Simulation summary

CaMn2S3 in P-3m1 was studied in r2SCAN, where its maximum site-projected spin moment equals 4.485 μ_B.
Within PBEsol, MgCo6Ge6 in P6/mmm is found to have a unit-cell edge length a of 4.993 Å, a c of 7.624 Å, a ρ of 8.208 g cm⁻³ and a mean NN distance of 2.417 Å. Measurements on MgCo6Ge6 (P6/mmm) find a = 5.071, c = 7.745 Å (diffraction).
A two-dimensional structure of GaSb (gallium antimonide) was studied in r2SCAN (remark: without LO-TO splitting), where its highest Γ-point phonon frequency equals 263 cm-1.
beta-gallia (-1.5% biaxial strain in the (010) plane) was studied in PBEsol, where its mean atomic volume equals 10.4 Å³/atom. Measurements on unstrained Ga2O3 (C2/m) find a volume of 10.44 Å³/atom (273 K, diffraction).
Within PBEsol, L12 Pt3Ag (+1.5% biaxial strain in the (110) plane) is found to have a density of electronic states g(E) within roughly 0.2 eV on either side of the Fermi level of 0.898 states/eV per atom, an E_strain of 7.636 meV atom⁻¹ and a mean in-plane stress σ_∥ (positive = tensile) of 5.279 GPa.
Within r2SCAN+D3(BJ), AlP in Pa-3 is found to have a Poisson's ratio ν_H in the Hill approximation of 0.232, a theoretical Vickers hardness (H_v, empirical model) of 8.934 GPa, an aggregate compressional wave velocity V_P of 8.088 km/s, a transverse wave speed c_T in a polycrystalline solid of 4.780 km/s and a Debye temperature from elastic wave velocities of 595.2 K. As measured, AlP (F-43m) has a microindentation hardness of 5.5 GPa and a Debye temperature of 687 K (300 K).
SnGeSiS6 in Cc (at 3 GPa) was studied in PBE, where its mean atomic volume equals 22.8 Å³/atom.
Within PBE, Sr2ZrNbO6 in P4/mmm is found to have a mean atomic volume of 14.0 Å³/atom.
CsPbClI2 in Pmmm was studied in PET-OMat-S (machine-learned potential), where its E_form equals -1.30 eV/atom.
TaMo3Se8 in Imm2 (+1% biaxial strain in the (010) plane, other dimensions held) was studied in PBE+D3(BJ), where its E_strain equals 2.496 meV atom⁻¹ and its mean in-plane stress σ_∥ (positive = tensile) equals 2.103 GPa.
GaAl2Sb3 in P3m1 (+2.4% biaxial strain in the (10-10) plane, other dimensions held) was studied in PBEsol, where its E_strain equals 12.53 meV atom⁻¹ and its mean in-plane stress σ_∥ (positive = tensile) equals 2.765 GPa.
Within HSE06, Pb3Nb2SnO9 in Pm is found to have a theoretical bandgap energy of 2.89 eV.
Al5GaN6 in P31m was studied in vdW-DF-C09 (remark: doubtful: it includes the strain energy of another functional's geometry), where its E_form equals -1.58 eV/atom.
Within rigid-ion Morse (force field), Sn3GeO8 in C2/m (-3% biaxial strain in the (001) plane) is found to have an E_strain of 24.25 meV atom⁻¹ and a mean in-plane stress σ_∥ (positive = tensile) of -11.77 GPa.
Within PBE, Ag6ZnIn in P4/mmm (-2.4% uniaxial strain along [100]) is found to have a c of 8.407 Å, a ρ of 9.543 g cm⁻³, a mean NN distance of 2.879 Å, a minimum distance from In to its nearest neighbors of 2.927 Å, a longest In bond length in the first coordination shell of 3.026 Å and a mean transverse strain ε_trans of 1.119 %.
Cs4CdNi3F12 in R-3m was studied in PBEsol, where its mean atomic volume equals 16.4 Å³/atom. In the lab, it shows a volume of 16.70 Å³/atom (diffraction).
2H-germanium (-2.25% uniaxial strain along [11-20]) was studied in Tersoff (force field), where its mean atomic volume equals 22.3 Å³/atom. In the lab, unstrained Ge (Fd-3m) shows a volume of 22.63 Å³/atom (diffraction).
HfZr3O8 in Pmm2 (+3% biaxial strain in the (001) plane) was studied in PBE, where its unit-cell edge length a equals 3.725 Å, its b lattice parameter equals 7.448 Å, its c equals 5.213 Å, its ρ equals 6.662 g cm⁻³, its mean NN distance equals 2.103 Å and its minimum distance from Zr to its nearest neighbors equals 2.101 Å.
Within PBEsol, FeSi (iron monosilicide) in P6_3/mmc (started as NiAs type) is found to have a density of electronic states g(E) within roughly 0.2 eV on either side of the Fermi level of 0.910 states/eV per atom, an average Fermi velocity of 3.690 10⁵ m/s, a G_H of 140.2 GPa, a polycrystalline Young's modulus (Hill) of 349.4 GPa and a total-energy difference E − E_P213 of 182.6 meV atom⁻¹. In the lab, FeSi (P213) shows a shear modulus of 116.5 GPa (ultrasonic interferometry with synchrotron X-rays) and a Young's modulus of 310 GPa.
Sr2OsGaO6 in Fm-3m was studied in MACE-MPA-0 (machine-learned potential) (remark: not the ground state), where its E_form equals -2.15 eV/atom.
Within PET-OMat-S (machine-learned potential), delafossite PdCoO2 (-1% uniaxial strain along [11-20]) is found to have a mean atomic volume of 10.4 Å³/atom.
Within PBEsol, wurtzite beryllium selenide is found to have an E_form of -0.80 eV/atom.
Si2Ge2C in Cm was studied in vdW-DF-C09, where its mean atomic volume equals 17.1 Å³/atom.
RbSrBr2I in P4/mmm was studied in PBE+D3(BJ), where its E_form equals -2.05 eV/atom.
PbHgS2 in R3m was studied in GLLB-SC, where its hole conductivity effective mass (directional harmonic mean) equals 0.824 m₀.
TiSe2 (titanium diselenide) in P-3m1 (on the lattice of SnSe2) was studied in LDA (remark: doubtful), where its density of electronic states g(E) within roughly 0.2 eV on either side of the Fermi level equals 0.368 states/eV per atom.
Co2Pt3Si10 in I4/mmm was studied in r2SCAN, where its density of electronic states g(E) within roughly 0.4 eV on either side of the Fermi level equals 0.169 states/eV per atom.
Within PBE+D3(BJ), Ti2S3Se in P3m1 (-2.4% biaxial strain in the (0001) plane, other dimensions held) is found to have a mean NN distance of 2.412 Å, a minimum distance from S to its nearest neighbors of 2.374 Å and a longest S bond length in the first coordination shell of 2.401 Å.
HfTi4Se10 in P-3m1 (+2.4% biaxial strain in the (0001) plane) was studied in PBE, where its density of electronic states g(E) within roughly 0.4 eV on either side of the Fermi level equals 0.293 states/eV per atom.
LaYAl2O6 in I-42m (-1.5% biaxial strain in the (001) plane, other dimensions held) was studied in r2SCAN, where its mean NN distance equals 1.981 Å, its minimum distance from Al to its nearest neighbors equals 1.870 Å and its longest Al bond length in the first coordination shell equals 1.887 Å.
LaScAl2O6 in R32 was studied in PBE, where its E_form equals -3.15 eV/atom.
MgZnO2 in C2/m (+3% uniaxial strain along [010], other dimensions held) was studied in PBEsol, where its static dielectric constant ε_0 equals 20.0.